Simulation summary

B3LYP run on marcasite iron ditelluride, structure relaxed at the r²SCAN level finished: calculated band-gap energy = 1.51 eV [measured: band gap 0.92 eV (thermal gap)]
r2SCAN+rVV10 run on ZrAu₂ [I4/mmm] finished: lattice parameter along the a axis = 3.554 angstrom, unit-cell parameter c = 8.794 angstrom [measured: a = 3.544, c = 8.732 Å (MoSi2 type)]
rev-vdW-DF2 run on CsCl-type cobalt aluminide finished: spin magnetic moment of Co = 0.00 μ_B
revPBE+D3 run on CrB-type yttrium monosilicide finished: mean atomic volume = 20.7 Å³/atom
PBE run on monoclinic bismuth iron molybdate finished: static relative permittivity = 31.9
PBEsol run on Heusler Ru₂MnSi finished: spin magnetic moment of Mn = 2.85 μ_B
PBE0 run on boron nitride (BN) [F4̄3m] finished: ωTO(Γ) = 1082 cm⁻¹ [measured: zone-centre TO phonon 1056 cm⁻¹ (cubic, polycrystal, 300 K, Raman)]
r2SCAN run on zinc(II) selenide (ZnSe) (remark: without LO-TO splitting) finished: highest-frequency Γ mode without LO–TO splitting = 204 cm⁻¹ [measured: highest zone-centre phonon 205 cm⁻¹ (zinc blende, powder, 300 K, Raman scattering)]
BEEF-vdW run on CCoTS (Cu₂CoSnS₄) [I4̄2m] finished: lattice parameter along the a axis = 5.456 angstrom, unit-cell parameter c = 10.871 angstrom [measured: a = 5.399 Å (tetragonal)]
HSE06+D3 run on vacancy-ordered double perovskite rubidium hexabromotellurate [Fm3̄m] finished: calculated lowest direct bandgap = 2.77 eV
vdW-DF2 run on zero-dimensional perovskite tetracesium lead hexabromide finished: lattice parameter along the a axis = 14.044 angstrom, unit-cell parameter c = 17.705 angstrom [measured: a = 13.722, c = 17.299 Å (293 K, diffraction)]
HSEsol run on BaH2 [Pnma] finished: ΔHf = -0.63 eV/atom [measured: formation enthalpy -41 kcal/mol, or -0.593 eV/atom (orthorhombic)]